| Compound | Symmetry | observed | Functional | Result |
|---|---|---|---|---|
| verneite (Al$_{2}$Ca$_{3}$Na$_{2}$F$_{14}$) | - | - | diffusion Monte Carlo on cohesion (with LDA's fixed nodes, against r²SCAN) | diffusion Monte Carlo correction to the cohesive energy 0.01 eV/atom |
| Rh$_{7}$Mg$_{4}$As$_{6}$ | Im$\bar{3}$m | - | r2SCAN | bulk modulus K 149 GPa |
| scheelite-type BiLiF$_{4}$ | - | volume 13.25 Å³/atom (diffraction) | r²SCAN+rVV10 | volume per atom 12.8 Å³ per atom |
| delta-AuSn | P63/mmc | - | r2SCAN | bulk modulus K 86 GPa |